Calculated properties

DFT (PBEsol) predicts that Na3Y2LuS6 in C2/m has a density of 3.902 g/cm³, a mean distance to the nearest neighbour of 2.734 Å, a lattice constant a of 6.768 Å, a lattice constant b of 11.72 Å, a lattice constant c of 6.963 Å and a β of the conventional cell of 108.9 °.

DFT (PBEsol) gives TiTaGe2 in R-3m a volume of 17 Å³/atom.

DFT (PBEsol) gives SnCu in P63/mmc (on the lattice of AlCu) a resistivity times mean free path, ρλ (in the basal plane) of 4.971 10⁻¹⁶ Ω m² and a resistivity times mean free path, ρλ (along c) of 7.898 10⁻¹⁶ Ω m².

PBE+D3(BJ) gives zinc-blende ZnS in F-43m (+1% uniaxial strain along [111]) a volume of 20 Å³/atom. Experimentally, unstrained ZnS (F-43m) has a volume of 19.78 Å³/atom (diffraction).

GW (G0W0 from PBE) gives tetragonal MgH2 (+0.5% uniaxial strain along [110]) a calculated band gap of 5.6 eV.

DFT (PBEsol) gives face-centered cubic K a bulk modulus of 4 GPa. Experiment gives K (Im-3m) a bulk modulus of 3.2 GPa (300 K).

PET-OMAD-S (machine-learned potential) gives RuPtAgGa in F-43m a bulk modulus of 198 GPa.

DFT (PBEsol) gives HfV3N4 in P4/mmm (on the lattice of HfTi3N4) a density of states within about 0.2 eV of the Fermi level of 0.865 states/eV per atom, a spin polarisation near the Fermi level of 15.84 % and a largest spin moment on one atom of 0.440 μB.

MEAM (force field) gives fcc Ir in Fm-3m (+3% biaxial strain in the (001) plane) an energy relative to the unstrained cell of 45.64 meV/atom and a mean in-plane stress, positive in tension of 16.28 GPa.

r2SCAN meta-GGA gives rock-salt YAs (-1.5% biaxial strain in the (001) plane) a density of states within about 0.2 eV of the Fermi level of 0.082 states/eV per atom, a Drude plasma energy (mean over directions) of 1.908 eV, a Drude plasma energy (along c) of 1.861 eV, a resistivity times mean free path, ρλ (mean over directions) of 87.81 10⁻¹⁶ Ω m², a resistivity times mean free path, ρλ (in the basal plane) of 85.49 10⁻¹⁶ Ω m² and a resistivity times mean free path, ρλ (along c) of 92.86 10⁻¹⁶ Ω m².

r2SCAN meta-GGA predicts that NaAg2 in Fd-3m (+1% biaxial strain in the (001) plane) has a density of states within about 0.2 eV of the Fermi level of 0.271 states/eV per atom, a Drude plasma energy (mean over directions) of 6.190 eV, a Drude plasma energy (in the basal plane) of 6.199 eV, a Drude plasma energy (along c) of 6.173 eV, a resistivity times mean free path, ρλ (mean over directions) of 13.46 10⁻¹⁶ Ω m² and a resistivity times mean free path, ρλ (in the basal plane) of 13.35 10⁻¹⁶ Ω m².

DFT-LDA predicts that TaW2 in I4/mmm has a density of states within about 0.2 eV of the Fermi level of 0.360 states/eV per atom, a mean Fermi velocity of 8.815 10⁵ m/s, a Drude plasma energy (mean over directions) of 7.202 eV, a Drude plasma energy (in the basal plane) of 7.390 eV, a Drude plasma energy (along c) of 6.811 eV and a resistivity times mean free path, ρλ (mean over directions) of 9.266 10⁻¹⁶ Ω m².

DFT-LDA gives HfNiGe in F-43m an electron effective mass of 0.60 m_e.

DFT (PBEsol) predicts that antifluorite Rb2S in Fm-3m (+0.75% uniaxial strain along [001]) has a calculated smallest direct gap of 2.450 eV.

SevenNet-l3i5 (machine-learned potential) gives purple plague (AuAl2) in Fm-3m (-1% biaxial strain in the (001) plane) an energy relative to the unstrained cell of 0.915 meV/atom and a mean in-plane stress, positive in tension of -0.787 GPa.

DFT (PBEsol) predicts that β1-Cu3Al in Fm-3m (at 15 GPa) has a volume of 11 Å³/atom.